Computed values

MS-PBEl run on ScIn2Ga2N5 (space group R3m), Cd substituting for Ga (site 1 of 2), 1 in 6 finished: net magnetic moment of the simulation cell (spin only) = 0.996 μ_B, largest single-site spin moment (m_max) = 0.351 μ_B
HSE run on BaCoO2 (space group P3121) finished: V/N = 16.8 A^3/atom; vs experiment: volume = 16.62 Å³/atom (diffraction)
r²SCAN+D3(BJ) run on ClH2HgN (space group #51), ultrathin sheet, 2 layers finished: E_vac − E_CBM = 6.23 eV
vdW-DF2 run on MgPb4S2Se3 (space group R3m), (11-20) surface, 6.2 Å film (remark: doubtful: the cells may differ in a second way, such as a distortion that only some of them made, so their differences needn't come from the stated change) finished: E_vac − E_CBM = 4.20 eV
HSE run on Si4Sn (space group #8), neutral native silicon interstitial, 30-atom cell, Sn-rich (remark: doubtful: it includes the strain energy of another functional's geometry) finished: formation energy E_f = 3.31 eV
r²SCAN run on Bi3SiTe4Y8 (space group #166), neutral tellurium-site vacancy (site 1 of 2), 32-atom cell finished: DOS within ~0.4 eV of E_F = 0.435 states/eV per atom
HSE12+SOC run on L12 NbRh3(1 1 1) surface, 4.4 Å film (remark: doubtful: it includes the strain energy of another functional's geometry) finished: γ_surf = 2.53 J/m^2
HSE run on Cd2CuInS4 (space group #121) finished: electron effective mass = 0.16 m_0
GGA-PBEsol run on TeSe (space group P212121), (100) surface, 9.5 Å film finished: VBM depth below vacuum = 4.88 eV
r²SCAN+rVV10 run on AlPb2Zr5(1 0 1) surface (space group #140), 12.3 Å film finished: work function φ = 3.67 eV
HSE run on wurtzite GaAs (space group P63mc), Pd substituting for Ga, 1 in 18 finished: theoretical widest band gap in the vicinity of the Fermi level = 0.625 eV, theoretical energy gap between occupied and unoccupied states = 0.000 eV; vs experiment: undoped GaAs (F-43m): band gap = 1.4 eV (300 K)
optPBE-vdW run on Ni13V2 (space group #2) (remark: doubtful: it includes the strain energy of another functional's geometry) finished: formation energy = -0.12 eV per atom
HSE run on CsF2(0 0 1) surface (space group #139), 17.8 Å film finished: work function φ = 7.36 eV
r²SCAN run on Co3FeSc2, slab model of the (10-10) surface, about 8 Å thick (on the ordered crystal's own axes) finished: magnetic moment per atom = 1.00 μB per atom
HSE run on zinc blende cadmium(II) sulfide (space group #216), cadmium-site iridium, 1 in 16 (remark: doubtful) finished: substitutional energy = 3.16 eV
r²SCAN run on MgCd4S3Se2 (space group R3m), (11-20) surface, 8.3 Å film finished: γ_surf = 0.42 J/m^2
HISS run on AgAuCaSr(1 1 0) surface (space group #216), 10.5 Å film (remark: doubtful) finished: DOS within ~0.2 eV of E_F = 0.659 states/eV per atom
GGA-PBEsol run on Cu2TeY2 (space group #187), copper-site cobalt (site 2 of 2), 1 in 12 finished: DOS within ~0.4 eV of E_F = 0.648 states/eV per atom
r²SCAN run on Cd5ZnSe6 (space group P31m), (10-10) surface, 19.1 Å film finished: VBM depth below vacuum = 5.95 eV
SevenNet-0 (machine-learned potential) run on Sb4SeTe5 (space group #44) finished: V/N = 32.0 A^3/atom
r²SCAN run on Sr2AgSn5 (space group I4mm), Ga substituting for Sn (8-fold site), 1 in 20 finished: substitutional energy = 0.07 eV
r²SCAN+D3(BJ) run on Ba3O7Sr4 (space group #71), oxygen-site phosphorus (site 4 of 4), 1 in 14 finished: net magnetic moment of the simulation cell (spin only) = 1 μ_B, largest single-site spin moment (m_max) = 0.618 μ_B
r²SCAN run on GaInMg14 (space group #123), neutral interstitial nitrogen atom, 64-atom cell (remark: doubtful) finished: DOS within ~0.4 eV of E_F = 0.344 states/eV per atom
HSE run on Hg2Zn3S5 (space group Imm2), (010) surface, 9.9 Å film finished: VBM depth below vacuum = 6.23 eV
HSE run on BiHfMg, slab model of the (100) surface, about 11 Å thick ({110} on the underlying tetragonal axes), with Hg for the outermost Mg finished: work function φ = 4.15 eV
vdW-DF2 run on Cs2Mn3Se4 (space group #72), manganese-site bismuth (site 1 of 2), 1 in 12 (remark: not the ground state; doubtful: it includes the strain energy of another functional's geometry) finished: substitutional energy = 1.16 eV
r²SCAN run on Ba3MnO9Sb2 (space group #164), antimony-site molybdenum, 1 in 4 finished: cell parameter a = 5.821 Å, unit cell dimension c = 7.133 Å, average bond length at the dopant site (6 nearest neighbors) = 1.991 Å, relative variation of the volume per atom = 0.185 %
GGA-PBEsol run on BaMgGa3 (space group I-4m2), neutral Ba-on-Mg antisite, 25-atom cell finished: DOS within ~0.4 eV of E_F = 0.414 states/eV per atom
Stillinger-Weber (force field) run on Cd6Zn4Se2TeS7 (space group Pm) finished: compression modulus = 70 GPa
r²SCAN run on PtRhScSn(1 0 0) surface (space group #119), 6.3 Å film finished: γ_surf = 1.49 J/m^2
HSE run on Al5BaZn2 (space group #71) (remark: doubtful: it includes the strain energy of another functional's geometry) finished: formation energy = -0.16 eV per atom
BEEF-vdW run on CaCsP (space group #129), neutral phosphorus-site vacancy, 48-atom cell (remark: doubtful: the moment doesn't fit the electron count, so bands are partly filled on this k-mesh) finished: theoretical widest band gap in the vicinity of the Fermi level = 0.725 eV, theoretical energy gap between occupied and unoccupied states = 0.000 eV